Calculated properties

Compound & Space group & Case & Theory & Remark & Result & experiment \\
\hline
Ba5Sb2OSe & P4/mmm & - & PBEsol & - & elastic Debye temperature 202.2 K & - \\
Nb2Co3Cu & R-3m & +2% equibiaxial strain in (10-10) & PBEsol & - & volume 12.8 Å³ per atom & - \\
WRh3 & P63/mmc & - & PBEsol & - & volume 13.9 Å³ per atom & volume 14.00 Å³/atom (diffraction) \\
Ag2AsOF5 & Imm2 & - & MS-PBEl & - & volume 18.6 Å³ per atom & - \\
CdTiGa2 & P4/mmm & - & PBEsol & without LO-TO splitting & top optical phonon 243 cm⁻¹ & - \\
RhN2 & Pnnm & +0.8% uniaxial strain along [010] & PBEsol & - & density of states within about 0.2 eV of the Fermi level 0.479 states/eV per atom; energy relative to the unstrained cell 1.016 meV/atom; uniaxial stress, positive in tension 5.117 GPa & - \\
Ca2MgZnN & P4/mmm & - & optB86b-vdW & - & volume 20.3 Å³ per atom & - \\
Hf2Zr2C2SeS & P-6m2 & ordered P-6m2 structure with 32% unlike-atom pairs & r2SCAN & - & lattice constant a 3.428 Å; lattice constant c 12.31 Å; density 8.938 g/cm³; mean distance to the nearest neighbour 2.412 Å & - \\
Ni2Pd4Ge3 & Amm2 & +1% biaxial strain in the (001) plane & r2SCAN & - & density of states within about 0.2 eV of the Fermi level 0.298 states/eV per atom & - \\
Ga4AlP2As3 & Imm2 & +1.2% equibiaxial strain in (010) & PBEsol & doubtful & extinction coefficient at 589 nm 0.525 & - \\
YTaO4 & Cmc21 & +3% uniaxial strain along [001], other dimensions held & HSE06 & - & computed band gap 5.03 eV & unstrained YTaO4 (phase not stated): optical gap 5.1 eV (absorbance spectrum) \\
Pb3SnSe2Te2 & P4mm & - & SCAN & - & computed band gap 0.48 eV & - \\